Simulation summary

DFT (PBE) predicts that theta-dinickel silicide has a density of states within about 0.2 eV of the Fermi energy of 0.547 states/eV per atom. SevenNet-l3i5 (machine-learned potential) gives Ta2O5 (Pmmn) a ΔE_f of -2.8 eV per atom. Measurements on Ta2O5 (phase not stated) find a formation enthalpy of -2091.6 kJ/mol (298 K). DFT (PBEsol) predicts that B2AsSb (P3m1) (-2.4% biaxial strain in the (0001) plane) has a calculated minimum direct band gap of 1.522 eV. DFT (PBEsol) gives BaRuO3 (Cmmm) (on the lattice of SrRuO3) a magnetic moment of 0.2 Bohr magnetons per atom. Measurements on unstrained BaRuO3 (3C cubic perovskite, Pm-3m) find a saturation moment per atom of 0.16 μB.